According to PBEsol, stannite CuZn2InS4 (I-42m, No. 121) (+0.8% uniaxial deformation along [110]) has a strain-induced change in total energy of 0.328 meV atom⁻¹ and a σ (uniaxial, tension positive) of 0.660 GPa. At the r2SCAN level, YbCd2Sb2 (P-3m1, No. 164) shows a lattice constant a of 4.683 Å, a unit cell dimension c of 7.488 Å, a theoretical density of 7.488 g/cm³ and a mean nearest-neighbour distance of 2.952 Å. Measurements on it find a = 4.651 Å (single crystal, single-crystal X-ray diffraction).